Calculated properties

β′-AgZn in Pm-3m by DFT (PBEsol) => average volume per atom 15.1 A^3/atom [measured: volume 15.72 Å³/atom (diffraction)]
tetragonal B1 Ni3 in #121 by hybrid DFT (HSE06) => calculated bandgap energy 0.00 eV [measured: B1 Ni3 (Pnma): band gap 0 eV (a metal, no gap)]
orthorhombic Al1 Mn5 Ni6 in #71 by DFT (r2SCAN) => frequency of the lowest Γ-point optical mode (negative values denote imaginary frequencies) 114.4 cm^-1
CaPt2ZnGe in P4/nmm by AM05 => E_form -0.73 eV/atom
rhombohedral Ag2 Ir1 Sc4 Zn1 in #166, at 4 GPa by DFT-LDA => density of states within about 0.2 eV of the Fermi energy 0.728 states/eV per atom
trigonal Te6 Ti1 W1 Zr1 in #162 by rev-vdW-DF2 => density of states within about 0.4 eV of the Fermi energy 0.549 states/eV per atom, ΔE relative to the P312 configuration 1.695 meV/atom
rock-salt CdTe in Fm-3m, +0.75% biaxial strain in the (110) plane by MACE-MPA-0 (machine-learned potential) => average volume per atom 29.2 A^3/atom [measured: unstrained CdTe (F-43m): volume 34.01 Å³/atom (diffraction)]
orthorhombic Ag1 Au3 La4 in #25 by DFT (r2SCAN) => average volume per atom 28.0 A^3/atom
monoclinic C13H11Br2N2Sb in #8 by DFT (PBEsol) (remark: doubtful: two programs disagree under PBEsol) => average volume per atom 13.2 A^3/atom [measured: volume 12.23 Å³/atom (120 K, diffraction)]
Cs2TeO4 in I4/mmm by DFT (r2SCAN) => elastic stiffness c13 22.41 GPa, elastic stiffness c33 36.15 GPa, elastic stiffness c44 19.38 GPa, νH 0.202, longitudinal sound velocity vl (polycrystalline) 3.836 km/s, aggregate shear-wave velocity VS 2.343 km/s
C4Cl3CoO4Ge in R3 by DFT-LDA => calculated Eg (direct) 3.009 eV
Ni in R-3m by vdW-DF-cx => magnetic moment per atom 0.63 Bohr magnetons per atom [measured: Ni (Fm-3m): saturation moment per atom 0.6 μB (bulk value)]
monoclinic Co1 Ga1 Lu1 O4 in #8, at 6 GPa by DFT (PBEsol) => magnetic moment per atom 0.00 Bohr magnetons per atom
monoclinic Na1 O5 P1 Zr1 in #15 by SevenNet-0+D3(BJ) (machine-learned potential) => average volume per atom 12.9 A^3/atom
orthorhombic Au2 P1 Rb1 Se4 in #23, +1.5% biaxial strain in the (001) plane by rev-vdW-DF2 => harmonic mean of the directional hole effective masses 0.770 m₀
tetragonal Sn3 U1 in #123, +4.5% biaxial strain in the (110) plane by DFT (r2SCAN) => density of states within about 0.4 eV of the Fermi energy 0.687 states/eV per atom, highest spin magnetic moment among all atomic sites 2.512 μB